Formula, Space group, System, measured, Method, Remark, Result
cubic rubidium tetrahydroborate, F-43m, -, -, HSEsol, -, volume 13.5 Å³ per atom
barringerite (diiron phosphide), -, -, "saturation moment per atom = 0.98 μB (single crystal, 4.2 K, magnetization along the principal axes)", MS2, in its own antiferromagnetic order, total magnetic moment per atom 0.00 μ_B/atom
cubic Cu (copper), Fm-3m, -, "bulk modulus = 140 GPa (293 K, soft)", PBE+D3, -, incompressibility 167 GPa
orthorhombic In4Te3 (tetraindium tritelluride), Pnnm, structure relaxed with r2SCAN+rVV10, "band gap = 0.48 eV (In4Se3 type, orthorhombic, direct)", HSE06 with spin-orbit coupling, -, computed minimum direct energy gap 0.43 eV